Computed values

| Formula | Symmetry | System | Theory | Volume per atom [A^3/atom] | lab value |
|---|---|---|---|---|---|
| stibnite Sb2S3 | - | +0.75% uniaxial strain along [001] | rev-vdW-DF2 | 24.3 | unstrained Sb2S3 (Pnma): volume 24.41 Å³/atom (diffraction) |
| SnSi3O8 | C2 | +4.5% biaxial strain in the (001) plane | r2SCAN | 16.6 | - |
| TiWSe4 | Cmmm | - | PBEsol | 21.4 | - |
| WNiO4 | P2/c | - | PET-OMat-S (machine-learned potential) | 11.2 | volume 10.65 Å³/atom (diffraction) |